compound & space group & method & volume [Å³ per atom] & experimental value \\
\hline
NaTlO2 & R-3m & DFT-PBEsol & 13.5 & - \\
half-Heusler MgAgSb & - & revTPSS & 22.8 & MgAgSb (I-4c2): volume = 22.27 Å³/atom (diffraction) \\